[PBEsol] Ta2O5 in Cmmm: mean atomic volume = 13.8 Å³/atom [observed: Ta2O5 (Pmmm): volume 12.73 Å³/atom (diffraction)]
[PBE] ordered SrSe₀.₅S₀.₅ in P4/mmm, #123: density = 4.016 g/cc, mean nearest-neighbour distance = 3.093 angstrom, mean separation ⟨d⟩ between sulfur and its 6 closest neighbors = 3.093 angstrom, mean separation ⟨d⟩ between selenium and its 6 closest neighbors = 3.093 angstrom